First-principles data

formula & space group & case & experiment & method & remark & result \\
\hline
orthorhombic ordered RuGe$_{0.5}$Si$_{0.5}$ & Pmc2$_1$ & constrained to the Ni$_2$GeSi lattice & - & DFT (PBEsol) & - & density of states within about 0.2 eV of the Fermi energy 0.714 states/eV per atom \\
triclinic Zr$_3$Se$_2$S$_4$ & P$\bar{1}$ & (001) biaxial strain, ε = -0.5% & - & PBE+D3(BJ) & - & hole effective mass (harmonic mean over directions) 0.490 m_e; ΔE vs. the undeformed cell 0.702 meV atom⁻¹; average in-plane stress (tensile positive) -0.760 GPa \\
Cd2SnO4 & Pbam & - & - & PBE0@PBE & - & calculated bandgap energy 2.45 eV \\
monoclinic ordered In$_{0.5}$Ga$_{0.5}$N & Cm & - & - & DFT (PBEsol) & - & a-axis length 12.33 Å; unit-cell edge length b 3.347 Å; c-axis lattice parameter 5.840 Å; density 6.623 g/cm3; average nearest-neighbour interatomic distance 1.999 Å; angle between the a and c axes of the conventional cell 117.8 deg \\
orthorhombic FePdPt$_2$ & Pmmm & +0.75% [010]/[100] shear strain & - & DFT (PBEsol) & - & density of states within about 0.4 eV of the Fermi energy 1.006 states/eV per atom; maximum local spin moment 3.223 μ_B; ΔE vs. the undeformed cell 0.300 meV atom⁻¹; shearing stress 0.905 GPa \\
MgZnS10 & C2/m & - & - & PBE+D3(BJ) & - & density 2.550 g/cm3; average nearest-neighbour interatomic distance 2.133 Å; a-axis length 10.19 Å; unit-cell edge length b 8.100 Å; c-axis lattice parameter 6.727 Å; angle between the a and c axes of the conventional cell 105.8 deg \\
TlBiSeTe & R3m & - & - & PBE0@PBE & - & calculated bandgap energy 0.86 eV \\
SbAs & R3m & +3% shear strain between [11-20] and [0001] & - & DFT (PBEsol) & without LO-TO splitting & maximum zone-center phonon frequency (no LO-TO splitting) 170 cm-1 \\
cubic Pb$_2$TiSnO$_6$ & Fm$\bar{3}$m & uniaxial strain ε = -2% along [110] & - & DFT (PBE) & doubtful & CBM effective mass 0.30 m_e \\
thortveitite-type In2Ge2O7 & C2/m & - & volume 12.54 Å³/atom (diffraction) & DFT-LDA & - & atomic volume 12.8 A^3/atom \\
hexagonal ordered GaTe$_{0.5}$Se$_{0.5}$ & P$\bar{6}$m2 & P$\bar{6}$m2 configuration, 30% heteroatomic pairs & - & PBE+D3(BJ) & - & atomic volume 27.3 A^3/atom \\
Zn2As2O7 & C2/m & - & - & DFT (PBE) & - & average distance from the Zn site to its 6 nearest neighbors 2.158 Å \\
rhombohedral Mg$_2$SnSiO$_6$ & R3 & uniaxial strain ε = +1.5% along [0001] & - & HSE06@PBE & - & calculated E$_g$^dir 5.362 eV \\
2H-SiC & P63mc & +1.5% biaxial strain in the (0001) plane & unstrained SiC (3C (zinc blende), F-43m): highest zone-centre phonon 797.5 cm⁻¹ (292 K, FTIR reflectance) & Vashishta (force field) & without LO-TO splitting & maximum zone-center phonon frequency (no LO-TO splitting) 993 cm-1 \\
monoclinic Li$_4$YTaO$_6$ & C2 & uniaxial strain ε = +0.8% along [100] & - & DFT (PBEsol) & - & ΔE vs. the undeformed cell 0.120 meV atom⁻¹; stress along the uniaxial loading direction (positive for tension) 0.754 GPa \\
orthorhombic CuBiH$_4$ & Cmmm & at p = 3 GPa & - & r2SCAN+D3(BJ)-ATM & doubtful: it relaxed to a cell whose proportions differ from the given one's by over 8% & atomic volume 10.6 A^3/atom \\
arsenic & - & 2D form & - & hybrid DFT (HSE06) & - & VBM depth below vacuum 4.27 eV \\
orthorhombic AgTlTe & Pnma & - & - & DFT (r2SCAN) & - & hole effective mass (harmonic mean over directions) 0.572 m_e; arithmetic mean of the Voigt and Reuss shear moduli 11.58 GPa; polycrystalline Young's modulus (Hill) 31.61 GPa; Poisson's ratio (Hill) 0.365; v$_L$ (polycrystal) 2.524 km s⁻¹ \\
Pb2SSe & P4/nmm & - & - & rVV10 & - & atomic volume 28.9 A^3/atom \\
LiSrLaNb3O9 & P3m1 & - & - & DFT (PBE) & - & density 5.516 g/cm3; average nearest-neighbour interatomic distance 2.122 Å; a-axis length 5.691 Å; c-axis lattice parameter 7.043 Å; average distance from the Nb site to its 6 nearest neighbors 2.021 Å \\
monoclinic ordered Sn$_{0.5}$Si$_{0.5}$O$_2$ & P2 & (001) biaxial strain, ε = +1% & - & DFT (PBE) & - & atomic volume 15.7 A^3/atom \\
GeSiN2O & P21 & - & - & DFT (PBE) & without LO-TO splitting & maximum zone-center phonon frequency (no LO-TO splitting) 966 cm-1 \\
rhombohedral IrPt & R$\bar{3}$m & (10$\bar{1}$0) biaxial strain, ε = +3% & - & DFT (r2SCAN) & - & calculated bandgap energy 0.00 eV \\
Pb3ZrSn2O9 & Cmm2 & - & - & DFT (PBE) & - & density 8.412 g/cm3; average nearest-neighbour interatomic distance 2.143 Å; a-axis length 5.844 Å; unit-cell edge length b 17.54 Å; c-axis lattice parameter 4.215 Å; mean radius of the first coordination shell around the tin site 2.036 Å \\